{"formula": "rock-salt SnTe", "sg": "Fm-3m", "xc": "DFT (PBEsol)", "density [g/cm³]": 6.612, "mean distance to the nearest neighbour [Å]": 3.139, "lattice constant a [Å]": 6.278, "mean distance from the Sn site to its 6 nearest neighbours [Å]": 3.139, "measured": "density = 6.45 g/cm³ (298 K), a = 6.313 Å (300 K)"}
{"formula": "hexagonal Mo2SSe3", "sg": "P-6m2, #187", "case": "(0001) biaxial strain, ε = -0.75%", "xc": "MS2", "electron effective mass [m_e]": 0.63}
{"formula": "trigonal SnZr2WS8", "sg": "P3m1, #156", "xc": "DFT-LDA", "density of states within about 0.4 eV of the Fermi level [states/eV per atom]": 0.209}
{"formula": "monoclinic VMo2GeSi5", "sg": "Cm, #8", "xc": "DFT (PBEsol)", "formation energy [eV/atom]": -0.50}
{"formula": "cubic palladium diselenide", "sg": "Pa-3, #205", "case": "cubic FeS2 (pyrite) type input geometry", "xc": "r²SCAN+rVV10", "volume [Å³/atom]": 19.9, "measured": "PdSe2 (Pbca): volume = 21.20 Å³/atom (diffraction)"}
{"formula": "tetragonal lithium nickel oxide", "sg": "P4/mmm, #123", "case": "(110) biaxial strain, ε = +0.75%", "xc": "DFT (PBE)", "lattice constant a [Å]": 2.898, "lattice constant c [Å]": 3.865, "density [g/cm³]": 4.994, "mean distance to the nearest neighbour [Å]": 1.933, "shortest distance from Li to its first shell of neighbours [Å]": 1.933, "longest distance from Li to its first shell of neighbours [Å]": 2.063, "measured": "unstrained LiNiO2 (layered, R-3m): density = 4.8 g/cm³ (theoretical (crystallographic) density)"}
{"formula": "cubic TiRu", "sg": "Pm-3m, #221", "case": "at the lattice parameters of HfRu", "xc": "AM05", "calculated band gap [eV]": 0.00, "measured": "unstrained TiRu (B2, Pm-3m): band gap = 0 eV (a metal, no gap)"}
{"formula": "trigonal Al3PAs2", "sg": "P3m1, #156", "xc": "GW (G₀W₀@PBE)", "calculated band gap [eV]": 1.97}
{"formula": "tetragonal Ru4AsP", "sg": "P4mm, #99", "xc": "WC", "calculated band gap [eV]": 0.00}
{"formula": "3C-silicon carbide", "sg": "F-43m, #216", "xc": "DFT-LDA", "volume [Å³/atom]": 10.2, "measured": "volume = 10.35 Å³/atom (diffraction)"}
{"formula": "cubic trinickel silicide", "sg": "Pm-3m, #221", "case": "at the lattice parameters of Ni3Ge", "xc": "r2SCAN meta-GGA", "magnetic moment [μB/atom]": 0.01}
{"formula": "monoclinic Cd2WMoO8", "sg": "P2, #3", "case": "-1.2% uniaxial deformation along [001]", "xc": "DFT (PBEsol)", "longest distance from Mo to its first shell of neighbours [Å]": 1.900, "mean transverse strain [%]": 0.455}
{"formula": "cubic Al3InP4", "sg": "P-43m, #215", "case": "(001) biaxial strain, ε = -0.5%", "xc": "DFT (PBE)", "electron effective mass [m_e]": 0.45}
{"formula": "orthorhombic W3MoGeSi7", "sg": "Pmm2, #25", "xc": "r²SCAN+rVV10", "calculated band gap [eV]": 0.00}
{"formula": "trigonal In3GaN4", "sg": "P3m1, #156", "case": "at the lattice parameters of In3ScN4", "xc": "HSE06 hybrid DFT", "calculated smallest direct gap [eV]": 0.668}
{"formula": "orthorhombic WTi2VO8", "sg": "Pmmm, #47", "case": "-0.5% uniaxial deformation along [100]", "xc": "SevenNet-0 (machine-learned potential)", "remark": "doubtful: it relaxed to a cell whose proportions differ from the given one's by over 8%", "volume [Å³/atom]": 11.1}
{"formula": "cubic Ge2HfTiO6", "sg": "Fm-3m, #225", "case": "at the lattice parameters of Sn2HfTiO6", "xc": "TPSS", "remark": "doubtful", "hole mass (harmonic mean over directions) [m_e]": 1.548}
{"formula": "rhombohedral MgGeTi2O6", "sg": "R3, #146", "case": "(11-20) biaxial strain, ε = +3%", "xc": "DFT (PBEsol)", "lattice constant c [Å]": 14.65, "density [g/cm³]": 4.263, "mean distance to the nearest neighbour [Å]": 1.916, "shortest distance from O to its first shell of neighbours [Å]": 1.847, "longest distance from O to its first shell of neighbours [Å]": 2.556, "strain normal to the (11-20) plane [%]": -2.499}
{"formula": "HgZn2O3", "sg": "Cm", "xc": "DFT (PBEsol)", "volume [Å³/atom]": 13.5}
{"formula": "monoclinic Sr2PbSnO6", "sg": "C2/m, #12", "case": "(001) biaxial strain, ε = +4.5%", "xc": "DFT (PBE)", "volume [Å³/atom]": 15.4}
{"formula": "Ag3CuIn4", "sg": "Pmm2", "case": "+1.5% biaxial strain in the (001) plane", "xc": "r2SCAN meta-GGA", "lattice constant a [Å]": 3.189, "lattice constant b [Å]": 8.904, "lattice constant c [Å]": 5.744, "density [g/cm³]": 8.617, "mean distance to the nearest neighbour [Å]": 2.834, "shortest distance from In to its first shell of neighbours [Å]": 2.772}
{"formula": "wurtzite boron nitride", "case": "(10-10) biaxial strain, ε = -2%", "xc": "non-SCC DFTB (tight binding)", "remark": "without LO-TO splitting", "highest zone-center phonon [cm-1]": 1010, "measured": "unstrained BN (hexagonal, AA' stacking, P63/mmc): highest zone-centre phonon = 1366 cm⁻¹ (Raman spectroscopy)"}
{"formula": "trigonal CoIr2Si6", "sg": "P-3m1, #164", "case": "at the lattice parameters of CoNi2Si6", "xc": "DFT (PBEsol)", "density of states within about 0.2 eV of the Fermi level [states/eV per atom]": 0.275}
{"formula": "monoclinic Ru2Rh", "sg": "C2/c, #15", "case": "+1.2% uniaxial deformation along [001]", "xc": "PET-OMat-S (machine-learned potential)", "energy relative to the unstrained cell [meV/atom]": 2.112, "uniaxial stress, positive in tension [GPa]": 3.988}
{"formula": "tetragonal Sr2ZrSnO6", "sg": "I4/m, #87", "xc": "DFT (PBE)", "remark": "doubtful", "hole mass (harmonic mean over directions) [m_e]": 2.489}
{"formula": "Ga3As2N", "case": "nanosheet", "xc": "DFT (PBEsol)", "mean distance to the nearest neighbour [Å]": 2.005, "height between the outermost atoms [Å]": 0.000, "lattice constant a [Å]": 6.472, "mean distance from the As site to its 3 nearest neighbours [Å]": 2.331}
{"formula": "Heusler AuAgZn2", "xc": "r²SCAN+D3(BJ)", "calculated band gap [eV]": 0.00}
{"formula": "PtPdSi2", "sg": "Pmn21", "case": "+1.6% biaxial strain in the (100) plane", "xc": "DFT (PBEsol)", "density of states within about 0.2 eV of the Fermi level [states/eV per atom]": 0.248, "energy relative to the unstrained cell [meV/atom]": 4.752, "mean in-plane stress, positive in tension [GPa]": 3.178}
{"formula": "tetragonal TiRuIrAl", "sg": "P4mm, #99", "case": "+3% strain along [001], no Poisson relaxation", "xc": "r2SCAN meta-GGA", "uniaxial stress, positive in tension [GPa]": 12.01}
{"formula": "Ge2Ga2Te5", "sg": "P-3m1", "xc": "rev-vdW-DF2", "formation energy [eV/atom]": -0.13}
{"formula": "tetragonal Ga2AlPAs2", "sg": "I-4m2, #119", "case": "(001) biaxial strain, ε = +1%", "xc": "GW (G₀W₀@PBEsol)", "calculated band gap [eV]": 1.70}
{"formula": "CuAlGeSe4", "sg": "I-4", "case": "-2% biaxial strain in the (100) plane", "xc": "DFT (PBEsol)", "volume [Å³/atom]": 22.2}